SevenNet-0 (machine-learned potential) predicts that MgZr4Co5 in P4/mmm, #123 has a C44 of 26.45 GPa, a Hill-averaged Poisson ratio of 0.416, a polycrystalline P-wave velocity of 4.858 km s⁻¹, a transverse elastic wave velocity in the polycrystal of 1.845 km s⁻¹ and a Θ_D (elastic) of 245.8 K.
MACE-MPA-0 (machine-learned potential) gives LuCuO2 in R-3m, #166 a C44 of 21.39 GPa and a Hill-averaged Poisson ratio of 0.352.
SevenNet-l3i5 (machine-learned potential) gives ZnIrF6 in R-3, #148 a C44 of 5.75 GPa, a Hill-averaged Poisson ratio of 0.316, a polycrystalline P-wave velocity of 2.399 km s⁻¹, a transverse elastic wave velocity in the polycrystal of 1.244 km s⁻¹ and a Θ_D (elastic) of 172.3 K.
PBEsol gives Zr2Co3NiSi4 in P-4m2, #115 a C44 of 118.4 GPa, a Hill-averaged Poisson ratio of 0.264, a polycrystalline P-wave velocity of 7.059 km s⁻¹, a transverse elastic wave velocity in the polycrystal of 3.997 km s⁻¹ and a Θ_D (elastic) of 559.7 K.
PET-OMat-S (machine-learned potential) gives SrMgLi2Ga2 in P-3m1, #164 a C44 of 19.56 GPa, a Hill-averaged Poisson ratio of 0.205, a polycrystalline P-wave velocity of 4.302 km s⁻¹, a transverse elastic wave velocity in the polycrystal of 2.620 km s⁻¹ and a Θ_D (elastic) of 304.4 K.
r²SCAN gives TaMoW2Co8 in P3m1, #156 a C44 of 114.2 GPa, a Hill-averaged Poisson ratio of 0.292, a polycrystalline P-wave velocity of 6.138 km s⁻¹, a transverse elastic wave velocity in the polycrystal of 3.329 km s⁻¹ and a Θ_D (elastic) of 485.0 K.
GFN1-xTB (tight binding) predicts that AuCu8 in I4/mmm has a C44 of 23.44 GPa, a Hill-averaged Poisson ratio of 0.384, a polycrystalline P-wave velocity of 3.446 km s⁻¹, a transverse elastic wave velocity in the polycrystal of 1.496 km s⁻¹ and a Θ_D (elastic) of 206.4 K.
MACE-MPA-0 (machine-learned potential) gives NiCu7 in I4/mmm, #139 a C44 of 84.33 GPa, a Hill-averaged Poisson ratio of 0.334, a polycrystalline P-wave velocity of 4.835 km s⁻¹, a transverse elastic wave velocity in the polycrystal of 2.412 km s⁻¹ and a Θ_D (elastic) of 353.1 K.
SevenNet-l3i5 (machine-learned potential) gives Al4NbC5 in I4/m, #87 a C44 of 95.24 GPa, a Hill-averaged Poisson ratio of 0.335, a polycrystalline P-wave velocity of 8.560 km s⁻¹, a transverse elastic wave velocity in the polycrystal of 4.260 km s⁻¹ and a Θ_D (elastic) of 657.2 K.
MACE-MPA-0 (machine-learned potential) gives FePd5Sb in P4/mmm, #123 a C44 of 73.57 GPa, a Hill-averaged Poisson ratio of 0.329, a polycrystalline P-wave velocity of 4.540 km s⁻¹, a transverse elastic wave velocity in the polycrystal of 2.293 km s⁻¹ and a Θ_D (elastic) of 298.9 K.
PET-OMat-S (machine-learned potential) gives CaSmPd2As2 in P-3m1, #164 a C44 of 26.59 GPa, a Hill-averaged Poisson ratio of 0.344, a polycrystalline P-wave velocity of 3.998 km s⁻¹, a transverse elastic wave velocity in the polycrystal of 1.948 km s⁻¹ and a Θ_D (elastic) of 233.8 K.
SevenNet-l3i5 (machine-learned potential) gives Li2NbVS4 in P-6m2, #187 a C44 of 33.19 GPa, a Hill-averaged Poisson ratio of 0.260, a polycrystalline P-wave velocity of 5.770 km s⁻¹, a transverse elastic wave velocity in the polycrystal of 3.287 km s⁻¹ and a Θ_D (elastic) of 438.0 K.
SevenNet-l3i5 (machine-learned potential) gives Ti2TaNbNi2Si10 in I4/mmm a C44 of 9.80 GPa, a Hill-averaged Poisson ratio of 0.415, a polycrystalline P-wave velocity of 5.725 km s⁻¹, a transverse elastic wave velocity in the polycrystal of 2.182 km s⁻¹ and a Θ_D (elastic) of 301.5 K.
MACE-MPA-0+D3(BJ) (machine-learned potential) gives SbCr2AlO6 in R3, #146 a C44 of 69.84 GPa, a Hill-averaged Poisson ratio of 0.338, a polycrystalline P-wave velocity of 7.125 km s⁻¹, a transverse elastic wave velocity in the polycrystal of 3.528 km s⁻¹ and a Θ_D (elastic) of 532.1 K.
PET-OMat-S (machine-learned potential) predicts that Pd2Ge3 in P63/mmc, #194 has a C44 of 28.70 GPa, a Hill-averaged Poisson ratio of 0.382, a polycrystalline P-wave velocity of 4.057 km s⁻¹, a transverse elastic wave velocity in the polycrystal of 1.771 km s⁻¹ and a Θ_D (elastic) of 226.1 K.
PET-OMat-S+D3(BJ) (machine-learned potential) gives In2Ga5As7 in R3m, #160 a C44 of 28.66 GPa, a Hill-averaged Poisson ratio of 0.274, an empirical Vickers hardness estimate of 4.870 GPa, a polycrystalline P-wave velocity of 4.411 km s⁻¹, a transverse elastic wave velocity in the polycrystal of 2.460 km s⁻¹ and a Θ_D (elastic) of 280.6 K.
MACE-MPA-0 (machine-learned potential) predicts that La3In2Ga in P-3m1, #164 has a C44 of 13.66 GPa, a Hill-averaged Poisson ratio of 0.347, a polycrystalline P-wave velocity of 3.233 km s⁻¹, a transverse elastic wave velocity in the polycrystal of 1.566 km s⁻¹ and a Θ_D (elastic) of 169.4 K.
SevenNet-l3i5 (machine-learned potential) predicts that Dy2CuGa in P4/mmm (remark: not the ground state) has a C44 of 14.64 GPa, a Hill-averaged Poisson ratio of 0.381, a polycrystalline P-wave velocity of 3.276 km s⁻¹, a transverse elastic wave velocity in the polycrystal of 1.437 km s⁻¹ and a Θ_D (elastic) of 173.0 K.
MACE-MPA-0 (machine-learned potential) gives Mn4GaGe3 in R3, #146 a C44 of 72.23 GPa, a Hill-averaged Poisson ratio of 0.241, a polycrystalline P-wave velocity of 5.136 km s⁻¹, a transverse elastic wave velocity in the polycrystal of 2.999 km s⁻¹ and a Θ_D (elastic) of 414.1 K.
PBEsol predicts that MgTiF6 (magnesium hexafluorotitanate) in R-3, #148 (remark: doubtful: the cell may not be fully relaxed) has a C44 of 34.23 GPa.
SevenNet-l3i5 (machine-learned potential) predicts that Ti2Co4Al3 in P-3m1, #164 has a C44 of 28.03 GPa, a Hill-averaged Poisson ratio of 0.410, a polycrystalline P-wave velocity of 6.072 km s⁻¹, a transverse elastic wave velocity in the polycrystal of 2.367 km s⁻¹ and a Θ_D (elastic) of 342.4 K.
HSE06 predicts that LiHfIrGe in F-43m, #216 has a C44 of 118.6 GPa, a Hill-averaged Poisson ratio of 0.285, a polycrystalline P-wave velocity of 4.740 km s⁻¹, a transverse elastic wave velocity in the polycrystal of 2.599 km s⁻¹ and a Θ_D (elastic) of 350.6 K.
MACE-MPA-0 (machine-learned potential) predicts that SrPb2Sb2 in R-3m, #166 has a C44 of 7.58 GPa, a Hill-averaged Poisson ratio of 0.289, a polycrystalline P-wave velocity of 2.026 km s⁻¹, a transverse elastic wave velocity in the polycrystal of 1.103 km s⁻¹ and a Θ_D (elastic) of 110.1 K.
MACE-MPA-0 (machine-learned potential) predicts that MnIr2Al4 in R-3m has a C44 of 60.13 GPa, a Hill-averaged Poisson ratio of 0.296, a polycrystalline P-wave velocity of 5.456 km s⁻¹, a transverse elastic wave velocity in the polycrystal of 2.937 km s⁻¹ and a Θ_D (elastic) of 395.5 K.
SevenNet-0 (machine-learned potential) gives Nb2AlC in P63/mmc, #194 (using the Zr2AlC cell parameters) a C44 of 19.37 GPa, a Hill-averaged Poisson ratio of 0.311, a polycrystalline P-wave velocity of 4.603 km s⁻¹, a transverse elastic wave velocity in the polycrystal of 2.410 km s⁻¹ and a Θ_D (elastic) of 308.6 K. In experiments on Nb2AlC (P63/mmc), the longitudinal speed of sound is 7.12 km/s (by ultrasonic pulse echo, on a polycrystal) and the transverse speed of sound is 4.31 km/s (by ultrasonic pulse echo, on a polycrystal). In experiments on unstrained Nb2AlC (P63/mmc), the Poisson's ratio is 0.21 (polycrystal, ultrasonic speeds of sound) and the Debye temperature is 577 K (polycrystal, from elastic constants, ultrasonic speeds of sound).
HSE06 predicts that Ru5Mo3 in P4/mmm, #123 (remark: doubtful: the cell is unstable against strain in DFT) has a C44 of 126.8 GPa and a Hill-averaged Poisson ratio of 0.402.
r²SCAN gives Al4B2As5Sb in P3m1 (on the lattice of Ga4B2As5Sb) a C44 of 40.94 GPa, a Hill-averaged Poisson ratio of 0.266, a polycrystalline P-wave velocity of 5.843 km s⁻¹, a transverse elastic wave velocity in the polycrystal of 3.298 km s⁻¹ and a Θ_D (elastic) of 398.1 K.
r²SCAN predicts that ScAg2Zn in Fm-3m, #225 has a C44 of 42.66 GPa and a Hill-averaged Poisson ratio of 0.393.
MACE-MPA-0 (machine-learned potential) gives Ba3SSe2 in P-3m1, #164 a C44 of 28.88 GPa, a Hill-averaged Poisson ratio of 0.263, a polycrystalline P-wave velocity of 4.035 km s⁻¹, a transverse elastic wave velocity in the polycrystal of 2.290 km s⁻¹ and a Θ_D (elastic) of 229.6 K.
MACE-MPA-0 (machine-learned potential) gives Mg2Ga2O5 in P63/mmc a C44 of 50.17 GPa, a Hill-averaged Poisson ratio of 0.368, a polycrystalline P-wave velocity of 6.876 km s⁻¹, a transverse elastic wave velocity in the polycrystal of 3.141 km s⁻¹ and a Θ_D (elastic) of 469.8 K.
MACE-MPA-0 (machine-learned potential) gives Al3B3As4Sb2 in P3m1, #156 a C44 of 27.48 GPa, a Hill-averaged Poisson ratio of 0.329, an empirical Vickers hardness estimate of 4.269 GPa, a polycrystalline P-wave velocity of 4.958 km s⁻¹, a transverse elastic wave velocity in the polycrystal of 2.505 km s⁻¹ and a Θ_D (elastic) of 307.2 K.
PET-OMAD-S (machine-learned potential) predicts that LiBa2AgAs2 in P-6m2 has a C44 of 27.97 GPa, a Hill-averaged Poisson ratio of 0.230, a polycrystalline P-wave velocity of 3.793 km s⁻¹, a transverse elastic wave velocity in the polycrystal of 2.247 km s⁻¹ and a Θ_D (elastic) of 248.1 K.